Simulation summary

formula & space group & case & method & remark & mean atomic volume [Å³ per atom] & experiment \\
\hline
WC-type RuB & - & pressurized to 3 GPa & r2SCAN meta-GGA & - & 10 & - \\
L21 Co$_2$MnGa & - & - & r2SCAN-L & - & 11 & - \\
MnPt2Al & Cmmm & - & DFT (PBEsol) & not the ground state & 14 & - \\
monoclinic Co1 Cu5 Pt1 & Cm & - & PET-OMat-S (machine-learned potential) & - & 12 & - \\
KCNS & Pbcm & - & DFT (PBEsol) & - & 20 & volume = 20.93 Å³/atom (diffraction) \\
monoclinic Fe1 H1 O1 Se1 & Pm & - & r2SCAN meta-GGA & - & 14 & - \\
orthorhombic Ag3 Ga1 Sr4 & Pmm2 & - & DFT-LDA & - & 29 & - \\
UAsTe & I4/mmm & - & r2SCAN meta-GGA & - & 26 & volume = 24.79 Å³/atom (diffraction) \\